First-principles data

At the r²SCAN level, V₂FePd (space group P4/mmm) shows a largest spin moment within a sphere of 1.44 μB.
At the r²SCAN+rVV10 level, KReCl₆ (space group F-43m) shows an interband ε2 (3 eV) of 4.7 and an interband ε2 (5 eV) of 0.84.
According to HSE06, titanium dichloride (space group Pc) has a calculated band gap of 1.91 eV.
At the HSE06 level, CuGaTiTe₃ (space group P2₁/m) shows a calculated least direct gap of 0.19 eV, a calculated band gap with spin-orbit coupling of 0.11 eV and a calculated least direct gap with spin-orbit coupling of 0.14 eV.
At the r²SCAN level, Sr₂GaVO₆ (space group Fm-3m) shows a highest NQR line (O) of 1.09 MHz.
According to r²SCAN, Zr₃PdPt₂ZnIn₂ (space group Amm2) has a quadrupole coupling size (Zn) of 3.97 MHz, a highest NQR line (Zn) of 1.12 MHz, a field gradient Vzz (In) of 6.67 ×10²¹ V/m², a field gradient's asymmetry (In) of 0.62, a quadrupole coupling size (In) of 124 MHz and a highest NQR line (In) of 20.1 MHz.
At the r²SCAN level, CaNi3P2 (space group C2/m) shows a reflectance (450 nm) of 40 %, a reflectance (550 nm) of 46 %, a reflectance (633 nm) of 50 % and a reflectance (650 nm) of 50 %.
At the r²SCAN level, Ge₃Si₁₃ (space group P1) shows an elastic constant (C24) of -6.7 GPa, an elastic constant (C25) of 7.0 GPa, an elastic constant (C26) of 13.0 GPa, an elastic constant (C34) of 9.9 GPa, an elastic constant (C35) of 5.3 GPa and an elastic constant (C36) of -7.9 GPa.
At the r²SCAN level, Pd₃Bi₂S₂ (space group C2/m) shows a bulk modulus of 60 GPa.
According to r²SCAN, PuAl₂Si₂ (space group Imma) has a mean Bader basin volume (Pu) of 20.4 Å³, a mean Bader basin volume (Al) of 13.7 Å³ and a mean Bader basin volume (Si) of 18.5 Å³.
At the r²SCAN+rVV10 level, C₃₂H₂₈MnO₁₀ (space group P-1) shows a net magnetic moment of 0.00 μB/atom.
According to r²SCAN, MgRuSn4 (space group I4/mcm) has a field gradient Vzz (Mg) of -2.31 ×10²¹ V/m², a field gradient's asymmetry (Mg) of 0.00, a quadrupole coupling size (Mg) of 11.1 MHz, a highest NQR line (Mg) of 3.33 MHz, a field gradient Vzz (Ru) of -0.72 ×10²¹ V/m² and a field gradient's asymmetry (Ru) of 0.00.
According to r²SCAN+rVV10, Cs₂HF (space group R-3m) has an energy above hull of 7 meV/atom, a cohesive energy of 2.80 eV/atom and a density of 4.18 g/cm³.
According to r²SCAN, Sr₅Ir₆O₁₈ (space group Im-3) has a states at the Fermi level of 0.46 per eV per atom.
According to r²SCAN+rVV10, (C4H4N2)(C6H2O2F4) (space group P-1) has a mean Bader basin volume (C) of 8.2 Å³, a mean Bader basin volume (H) of 4.3 Å³, a mean Bader basin volume (O) of 17.3 Å³, a mean Bader basin volume (N) of 14.5 Å³ and a mean Bader basin volume (F) of 14.9 Å³.
At the r²SCAN level, EuYSi₄N₇ (space group P6₃mc) shows an electrons per atom (filled shells, Si 3p) of 1.1, a band centre from the valence band top (filled shells, Si 3p) of -7.40 eV, an electrons per atom (filled shells, N 2p) of 4.4 and a band centre from the valence band top (filled shells, N 2p) of -5.72 eV.
At the r²SCAN+rVV10 level, C₁₃H₁₀ClNO (space group P-1) shows a mean Bader charge (C) of 0.13 e, a mean Bader charge (H) of 0.12 e, a mean Bader charge (O) of -1.24 e, a mean Bader charge (N) of -1.32 e and a mean Bader charge (Cl) of -0.25 e.
At the r²SCAN level, MgFeAs (space group P4/nmm) shows an absorption of a small sphere in water (400 to 700 nm) of 10 μm²/μm³ and an absorption of a small sphere in water (700 to 1350 nm) of 2.7 μm²/μm³.
According to r²SCAN, Zr7O11N2 (space group P1) has a mean Bader charge (Zr) of 2.63 e, a mean Bader charge (O) of -1.36 e and a mean Bader charge (N) of -1.73 e.
According to r²SCAN, Ca₂HfSnO₆ (space group P2₁/c) has a nearest neighbours (Sn–O) of 2.06 Å, a nearest neighbours (Hf–O) of 2.08 Å and a nearest neighbours (Ca–O) of 2.33 Å.
According to r²SCAN+rVV10, HgIn₆Te₄ (space group P-1) has an elastic constant (C24) of -3.2 GPa, an elastic constant (C25) of 0.3 GPa, an elastic constant (C26) of -4.0 GPa, an elastic constant (C34) of 2.6 GPa, an elastic constant (C35) of -1.6 GPa and an elastic constant (C36) of -2.4 GPa.
At the r²SCAN+rVV10 level, BaYAgS₃ (space group P2₁/m) shows an elastic constant (C11) of 67.1 GPa, an elastic constant (C12) of 36.2 GPa, an elastic constant (C13) of 37.0 GPa, an elastic constant (C22) of 116 GPa, an elastic constant (C23) of 35.2 GPa and an elastic constant (C33) of 103 GPa.
According to r²SCAN, CaPd₄P₂ (space group P4₂/mnm) has a plasma frequency of 3.77 eV, a rms Fermi velocity of 4.09 ×10⁵ m/s, a resistivity times mean free path of 15.7 ×10⁻¹⁶ Ω m², a lowest plasma frequency of 3.52 eV, a highest plasma frequency of 4.23 eV and a resistivity times mean free path along best axis of 13.1 ×10⁻¹⁶ Ω m².
At the r²SCAN level, orthorhombic nickel monosilicide (space group Pnma) shows an elastic constant (C11) of 299 GPa, an elastic constant (C12) of 175 GPa, an elastic constant (C13) of 97.1 GPa, an elastic constant (C22) of 244 GPa, an elastic constant (C23) of 153 GPa and an elastic constant (C33) of 251 GPa.
At the r²SCAN+U+rVV10 level, InCrBr₂F (space group P4/mmm) shows a nearest neighbours (Cr–F) of 1.95 Å, a nearest neighbours (Cr–Br) of 2.73 Å and a nearest neighbours (In–Br) of 3.36 Å.
At the r²SCAN level, Tb₅Ge₃B (space group P6₃/mcm) shows a quadrupole coupling size (B) of 0.571 MHz and a highest NQR line (B) of 0.285 MHz.
At the r²SCAN level, Ta₂PtGa₃ (space group P6₃/mmc) shows a mean Bader charge (Ta) of 0.79 e, a mean Bader charge (Pt) of -1.60 e and a mean Bader charge (Ga) of 0.01 e.
At the r²SCAN level, Ca₂Pd₂Cd (space group Immm) shows a quadrupole coupling size (Pd) of 162 MHz, a highest NQR line (Pd) of 43.4 MHz, a field gradient Vzz (Cd) of 15.0 ×10²¹ V/m² and a field gradient's asymmetry (Cd) of 0.63.
According to HSE06, C₄H₁₀Bi (space group P2₁/c) has a calculated band gap of 3.20 eV.
According to r²SCAN, Ag₂Zn₂Mo₃O₁₂ (space group P1) has a volume of 14.2 Å³/atom.
According to r²SCAN, Ti₂Cu₃ (space group P4/nmm) has a formation energy of -0.14 eV/atom. As measured, it has a formation enthalpy of -46.8 kJ/mol (calorimetry).
According to r²SCAN, BaSrYSbO₆ (space group P222) has a distance to the next valence band of 0.00 eV.